First-principles data

mercury zinc sulfide (HgZnS2) in R3m by MACE-MPA-0 (machine-learned potential) -> volume 24 Å³/atom
ScGaO3 in R32, at 4 GPa by GLLB-SC -> mean electron effective mass 0.45 m_e
hafnium molybdenum silicide (HfMoSi) in F-43m by DFT (PBE) -> volume 19 Å³/atom
Sn2HfSiO8 in Pmmm, (001) plane strained biaxially by -1% by rSCAN -> computed smallest direct gap 2.443 eV
copper aluminum titanium oxide (CuAlTi2O6) in R3, ε_[1-100] = -3%, uniaxial by r2SCAN meta-GGA -> computed band gap 1.0 eV
Al2S3 in P-3m1 by GW (G0W0@PBE) -> computed smallest direct gap 2.893 eV; vs measured: Al2S3 (α, P61): band gap 4.1 eV (300 K)
hafnium molybdenum nitride (HfMoN2) in P-3m1 by DFT (PBE) -> formation energy -0.9 eV/atom
intermetallic TiMg in Pm-3m by DFT (PBE) -> volume 19 Å³/atom
NiAs-type PtSn in P63/mmc, +1% uniaxial strain along [11-20] by PET-OMat-S (machine-learned potential) -> volume 21 Å³/atom; vs measured: unstrained PtSn (P63/mmc): volume 19.91 Å³/atom (diffraction)
VZrSiGe in Pmm2 by r2SCAN meta-GGA -> computed band gap 0.0 eV
P in Cmce, external pressure of 1 GPa by PBE+D3(BJ) -> lattice constant a 3.336 Å, lattice constant b 10.07 Å, lattice constant c 4.049 Å, density 3.024 g/cm³, mean distance to the nearest neighbour 2.232 Å, shortest distance from P to its first shell of neighbours 2.232 Å; vs measured: P (A17 orthorhombic, Cmce): a = 3.314, b = 10.48, c = 4.375 Å (300 K, high-pressure powder XRD, on the paper's own axes); P (orthorhombic black, Cmce) at ambient pressure: density 2.69 g/cm³
cadmium tungsten molybdenum oxide (Cd2WMoO8) in P2, +2.4% axial strain along [001] at fixed cross-section by PBE+rVV10L (remark: doubtful) -> hole mass (harmonic mean over directions) 1.781 m_e